Calculated properties

[r2SCAN+rVV10] GeClBr (C2/m), at 2 GPa: a-axis length = 11.59 Å, b = 3.837 Å, cell length c = 7.104 Å, D_calc = 4.018 g/cc, average nearest-neighbour interatomic distance = 2.491 Å, minimum first-shell distance around Br = 2.681 Å
[HSE06] MgHg₂Cd₃S₃Te₃ (P31m): calculated bandgap = 0.81 eV
[BEEF-vdW] WMo₈ (I4/mmm), +2.4% biaxial strain in the (100) plane: calculated bandgap = 0.00 eV
[r2SCAN] Sc₂Pd₂ZnAu (Amm2) (remark: without LO-TO splitting): highest phonon wavenumber at q = 0 (without LO–TO splitting) = 257 cm^-1
[GFN1-xTB (tight binding)] B₅N₂As₂Sb (R3m) (remark: doubtful: the cell is unstable against strain in DFT): C11 = 144.5 GPa, C12 = 292.0 GPa, C13 = 93.97 GPa, C33 = 440.7 GPa, C44 = 84.42 GPa
[B3PW91] Sc2C3N6 (C2/m): calculated minimum direct band gap = 3.667 eV
[LDA (VWN)] KSnSb (R3m) (remark: doubtful: the gap is so narrow that the bands may be inverted): effective mass of electrons = 0.09 mₑ
[PBEsol] ordered PbS₀.₈Te₀.₂ (I4̄m2): D_calc = 5.807 g/cc, average nearest-neighbour interatomic distance = 2.859 Å, a-axis length = 4.762 Å, cell length c = 32.59 Å, Pb-site bond length averaged over the 4 nearest neighbours = 2.889 Å
[r2SCAN] scheelite ZrGeO₄: a-axis length = 4.873 Å, cell length c = 10.59 Å, D_calc = 6.017 g/cc, average nearest-neighbour interatomic distance = 1.833 Å, minimum first-shell distance around Ge = 1.771 Å, longest center-to-vertex distance in the Ge coordination polyhedron = 1.771 Å [measured: a = 4.87, c = 10.57 Å (scheelite type)]
[PBEsol] Hf3TaN3 (R3m): atomic volume = 12.7 Å³/atom
[r2SCAN] RuRh₄Al₅ (P4/m): formation energy from the elements = -1.12 eV atom⁻¹
[EAM (force field)] ordered Mo₀.₅W₁.₅Ta (Amm2): B_0 = 254 GPa
[DD-r2SCANH] MgO2 (Pa-3), -3% uniaxial strain along [001]: calculated bandgap = 8.94 eV [measured: MgO2 (Pa-3): optical gap 4.41 eV (nanostructure, UV-Vis absorption)]
[WC] Ca₂Cu₃ (P3̄m1): minimum optical phonon frequency ω_min at the Γ point (imaginary modes negative) = 91.59 cm^-1
[HSE06] Al₂NP (Pmm2): calculated bandgap = 0.00 eV
[MACE-MPA-0 (machine-learned potential)] HfMn₃P₂ (I4mm): atomic volume = 13.5 Å³/atom
[LDA] SnBi₄Se₇ (P3̄m1): formation energy from the elements = -0.39 eV atom⁻¹
[LDA (VWN)] Sn₂PtS₄Se₂ (P3m1): calculated bandgap = 0.24 eV
[rSCAN] LaZn₂AlGe (Imm2) (remark: doubtful: it includes the strain energy of another functional's geometry): formation energy from the elements = -0.52 eV atom⁻¹
[SevenNet-0 (machine-learned potential)] ordered Cd₀.₂₅Hg₀.₇₅S₀.₇₅Se₀.₂₅ (R3m): B_0 = 47 GPa
[AM05] Sr₂BiCl (R3̄m): B_0 = 25 GPa
[HSEsol] ordered Rb₀.₅Na₀.₅InSi (P4mm), on the lattice of KNaIn2Si2: calculated bandgap = 0.00 eV
[EAM (force field)] MgNi5 (Cmmm): minimum optical phonon frequency ω_min at the Γ point (imaginary modes negative) = 58.11 cm^-1
[AM05] Ru₃CoNi₂ (Pmmm): net spin moment = 0.23 Bohr magnetons per atom
[HSE06] Ti₆Fe₄ZnIn (I4/mmm): formation energy from the elements = 0.01 eV atom⁻¹
[BLYP] Pb₂CdSn₃Se₆ (C2/m): calculated minimum direct band gap = 0.795 eV
[PBEsol] BaMg₂O₃ (Immm): formation energy from the elements = -2.67 eV atom⁻¹
[r2SCAN] ordered Ba₀.₅Ca₀.₅As (P6̄m2), -2% uniaxial strain along [1-100] (remark: without LO-TO splitting): highest phonon wavenumber at q = 0 (without LO–TO splitting) = 229 cm^-1
[PBEsol+DMFT] Ta₂W₂Mo (I4mm), +1% uniaxial strain along [100]: largest persistent d-electron local moment in the paramagnet = 0.036 Bohr magnetons, largest equal-time local magnetic moment of any d shell = 1.720 Bohr magnetons, quasiparticle mass renormalization = 1.016
[HSE06] Ir₅Al₄Ge (P4/mmm), +1% uniaxial strain along [110]: strain energy = 1.292 meV atom⁻¹, uniaxial stress (tension positive) = 2.973 GPa
[r2SCAN] InPt2Te3 (P-3m1): atomic volume = 24.1 Å³/atom
[PET-OMat-S (machine-learned potential)] ordered AgGaSe₁.₅Te₀.₅ (C2) (remark: without LO-TO splitting): highest phonon wavenumber at q = 0 (without LO–TO splitting) = 217 cm^-1